Simulation summary

Calculations on a two-dimensional structure of ordered GeSe0.5Te0.5 with rev-vdW-DF2 yield a computed E_gap of 0.6 eV. With B3PW91, we obtain for Al2AsSb (P3m1) (-1% biaxial strain in the (0001) plane) a computed E_gap of 1.4 eV. Measurements on ZnO (P63mc) find a band gap of 3.34 eV. With GW (G0W0 from PBE), we obtain for ZnO (P42/mnm) a computed E_gap of 1.9 eV. With PBEsol0, we obtain for GaTaCl8 (P2) (on the lattice of InTaCl8) a computed E_gap of 4.7 eV. With r²SCAN+rVV10, we obtain for CoMnSc (Amm2) a computed E_gap of 0.0 eV. Calculations on Sc2LaAlO6 (R3) with WC yield a computed E_gap of 4.3 eV. Calculations on HgSiNP (P3m1) (+1.5% strain along the [11-20] axis, no transverse cell relaxation) with HSE06+D3(BJ) yield a computed E_gap of 0.9 eV. Calculations on ordered Na0.8Li0.2F (I4/mmm) (ε_biax = +1% in the (001) plane) with DFT-PBE yield a computed E_gap of 6.0 eV. With RPBE, we obtain for Fe2ZnS4 (Fd-3m) a computed E_gap of 0.0 eV. With DFT-r2SCAN, we obtain for ordered TiTa0.5Nb0.5N2 (R3m) (ε_biax = +1.6% in the (0001) plane) a computed E_gap of 0.0 eV. Calculations on NiCoLa2S6 (R-3) with DFT-PBE yield a computed E_gap of 0.0 eV. Measurements on MoSeS (P3m1) find an optical gap of 1.78 eV (film, 1 layer, 0 K, photoluminescence of the neutral exciton). With PBE+D3(BJ), we obtain for MoSeS (P-3m1) (ε_biax = +3.6% in the (0001) plane) a computed E_gap of 0.4 eV.